Calculations on Ti5Sn3 (P6_3/mcm, no. 193) ((0001)-plane biaxial strain: +2.4%) with GGA-PBE yield a volume of 20.0 Å³/atom. As measured, unstrained Ti5Sn3 (P63/mcm) has a volume of 19.13 Å³/atom (diffraction).